Calculations on rhombohedral CuO2Sc (-3.6% uniaxial strain parallel to [0001]) with DFT-PBEsol yield a calculated Eg of 2.24 eV. Experiment gives unstrained CuO2Sc (3-layer polytype, R-3m) an optical gap of 3.88 eV (powder, UV-vis absorption spectra).
Calculations on IInO6Ra (P312, No. 149) with WC yield a calculated Eg of 2.24 eV.